Simulation summary

Zr6PtGa2 (P-62m, No. 189) was studied in DFT-PBE, where its density of states within about 0.2 eV of the Fermi energy equals 1.071 states/eV per atom. Within DFT-PBEsol, WNbSi4 (P4/mmm, No. 123) is found to have a density of states within about 0.2 eV of the Fermi energy of 0.238 states/eV per atom, a polarization-averaged intraband plasma energy of 3.741 eV, an intraband plasma energy for polarisation parallel to the basal plane of 4.287 eV, an intraband plasma frequency ω_p (E ∥ c) of 2.286 eV, a ρ_0λ averaged over transport directions of 21.93 10⁻¹⁶ Ω m² and an in-plane ρλ product of 16.86 10⁻¹⁶ Ω m². Within PET-OMat-S (machine-learned potential), α-GeTe (R3m) (+0.8% biaxial strain in the (11-20) plane) (remark: without LO-TO splitting) is found to have a highest optical phonon frequency at Γ of 150 cm^-1. As measured, unstrained GeTe (rhombohedral, R3m) has a highest zone-centre phonon of 140 cm⁻¹ (A1 mode, Raman). Within MACE-MPA-0+D3(BJ) (machine-learned potential), CsCdAs3O6 (R3, No. 146) is found to have an elastic stiffness coefficient c44 of 12.79 GPa, a Hill-averaged Poisson ratio of 0.362, a longitudinal sound velocity v_l (polycrystalline) of 2.650 km s⁻¹, a transverse sound velocity v_t of the polycrystalline aggregate of 1.232 km s⁻¹ and an elastic Debye temperature θ_D of 151.2 K. Within r2SCAN+SOC, Zr3Mo3Bi2 (R32, No. 155) (remark: doubtful: it includes the strain energy of another functional's geometry) is found to have a heat of formation of 0.06 eV per atom. Within GW (G₀W₀@PBE), rutile GeO2 (at 3 GPa) is found to have a theoretical direct band gap of 3.841 eV. In the lab, GeO2 (rutile, P42/mnm) at ambient pressure shows a band gap of 4.68 eV (10 K, optical absorption). Within DFT-PBEsol, rock-salt YBi (Fm-3m, No. 225) is found to have a bulk modulus of 60 GPa. Within DFT (LDA), CdMnS2 (Cm, No. 8) (+1.2% uniaxial strain along [100]) is found to have a net spin moment of 0.00 μB/atom. Within DFT (LDA), cubic SrTiO3 (-4.5% uniaxial strain along [111]) is found to have a min. optical phonon freq. at Γ (imag. as negative) of 65.44 cm^-1 and a direction-averaged optical dielectric constant of 6.394. Experimentally, unstrained SrTiO3 (Pm-3m) has an electronic permittivity of 6.2 (from n squared). Na4NCl (P-6m2, No. 187) was studied in rev-vdW-DF2, where its atomic volume equals 19.6 Å³/atom. Ti2Cd (I4/mmm, No. 139) was studied in DFT-PBE, where its atomic volume equals 18.5 Å³/atom. In the lab, Ti2Cd (I4/mmm) shows a volume of 18.36 Å³/atom (diffraction). CdSiNSb (P3m1, No. 156) (+1.5% uniaxial strain along [1-100]) was studied in PW91, where its min. optical phonon freq. at Γ (imag. as negative) equals 65.01 cm^-1. Within DFT-r2SCAN, GaAlP2 (P3m1, No. 156) (at 4 GPa) is found to have an atomic volume of 19.5 Å³/atom. Within DFT-r2SCAN, CaSrTi2O6 (P4mm, No. 99) (remark: doubtful) is found to have an electron band mass of 0.64 m0. Within PBE+U, EuZnW2O8 (P2/c) is found to have a heat of formation of -2.39 eV per atom. PdFe (C2/m) was studied in DFT-PBE, where its theoretical energy band gap equals 0.00 eV. SrTiO2Se (Pmm2, No. 25) was studied in DFT (LDA), where its atomic volume equals 16.7 Å³/atom. Li3Fe3PdO8 (R-3m) (-1.6% biaxial strain in the (0001) plane) was studied in DFT (LDA), where its net spin moment equals 0.84 μB/atom. ZrZn3 (Pm-3m, No. 221) was studied in DFT-PBE, where its density of states within about 0.2 eV of the Fermi energy equals 0.677 states/eV per atom, its mean Fermi velocity ⟨v_F⟩ equals 4.163 10⁵ m/s, its G_H equals 44.51 GPa, its aggregate Young's modulus Y (VRH) equals 115.3 GPa, its elastic stiffness coefficient c11 equals 125.1 GPa and its elastic stiffness coefficient c12 equals 78.17 GPa. cubic WO3 (+3% uniaxial strain along [111]) was studied in PET-MAD-S 1.6 (machine-learned potential), where its atomic volume equals 13.8 Å³/atom. When unstrained WO3 (P21/c) is measured, the volume is 13.24 Å³/atom (diffraction). rhombohedral LaAlO3 was studied in DFT-r2SCAN, where its theoretical energy band gap equals 4.55 eV. Experimentally, LaAlO3 (R-3c) has a band gap of 5.5 eV (rhombohedral perovskite, single crystal, 300 K, VUV optical absorption). Within LAK, Zr4GeAlC2 (P-6m2) is found to have a theoretical energy band gap of 0.00 eV. Within DFT (LDA), SnGeSi (Pm, No. 6) (remark: doubtful: it includes the strain energy of another functional's geometry) is found to have a heat of formation of 0.10 eV per atom. GeO (Cmc21, No. 36) was studied in rev-vdW-DF2, where its crystallographic density D_x equals 4.887 g/cm³, its average nearest-neighbor distance equals 1.955 Å, its a-axis lattice constant equals 4.495 Å, its cell parameter along the b axis equals 4.782 Å, its c equals 11.21 Å and its average Ge-site bond length (4 nearest neighbors) equals 2.165 Å.